Computed values

trigonal MoS8Sn2W in P3m1 / r²SCAN+rVV10 (remark: without LO-TO splitting) / maximum zone-center phonon frequency (no LO-TO splitting) 433 cm⁻¹
cubic AuBiIn in F-43m / DFT-LDA (remark: without LO-TO splitting) / maximum zone-center phonon frequency (no LO-TO splitting) 112 cm⁻¹
CuAu-ordered CuInS2 in P-4m2, +0.5% biaxial strain in the (001) plane / BEEF-vdW (remark: without LO-TO splitting) / maximum zone-center phonon frequency (no LO-TO splitting) 279 cm⁻¹; vs measured: unstrained CuInS2 (I-42d): highest zone-centre phonon = 328 cm⁻¹ (infrared spectroscopy)
tetragonal Ag2CuIn in I4/mmm / DFT (r2SCAN) (remark: without LO-TO splitting) / maximum zone-center phonon frequency (no LO-TO splitting) 164 cm⁻¹
trigonal Li6OTe2 in P-3m1 / SevenNet-l3i5 (machine-learned potential) (remark: without LO-TO splitting) / maximum zone-center phonon frequency (no LO-TO splitting) 496 cm⁻¹
cubic HgInNiRh in F-43m / DFT (r2SCAN) (remark: without LO-TO splitting) / maximum zone-center phonon frequency (no LO-TO splitting) 177 cm⁻¹
rhombohedral tantalum diselenide (TaSe2) in R-3m, (0001) in-plane biaxial strain of +3% / optB88-vdW (remark: without LO-TO splitting) / maximum zone-center phonon frequency (no LO-TO splitting) 242 cm⁻¹
cubic Mg3NSb in Pm-3m, pressurized to 10 GPa / DFT (PBEsol) (remark: without LO-TO splitting) / maximum zone-center phonon frequency (no LO-TO splitting) 551 cm⁻¹